Task: estimate the MACE-MPA-0 (machine-learned potential) result for ZrFeSi in P4/nmm, #129 (remark: doubtful: it relaxed to a cell whose proportions differ from the given one's by over 8%).
Answer: lowest ω_opt(Γ) (< 0 if imaginary) 126.6 cm-1

Task: estimate the r²SCAN result for Na5AgAs2 in R-3m, #166.
Answer: ΔH_f -0.50 eV per atom

Task: estimate the r²SCAN result for MnCo3 in P-6m2, #187 (remark: doubtful).
Answer: V/N 11.5 Å3/atom

Task: estimate the GGA-PBEsol result for CoAl2Ga2 in C2/m.
Answer: V/N 15.2 Å3/atom

When Bi4Ge3O12 (I-43d) is measured, the volume is 15.22 Å³/atom (diffraction).
Task: estimate the r2SCAN+D3(BJ) result for Bi4Ge3O12 in I4/mmm, #139.
Answer: V/N 11.8 Å3/atom

Task: estimate the MS0 result for PbMg2S3 in P3m1, #156.
Answer: V/N 26.2 Å3/atom

Q: What does LDA give for Sc3Rh2Pt in P4/mmm, #123 (-2% equibiaxial strain in (001)) (remark: doubtful: the k-mesh, or the interpolation on it, may be too coarse)?
A: The V/N is 15.9 Å3/atom.

Task: estimate the LDA (VWN) result for Ta2ReS4Se2 in P3m1, #156.
Answer: total magnetic moment per atom 0.02 μ_B/atom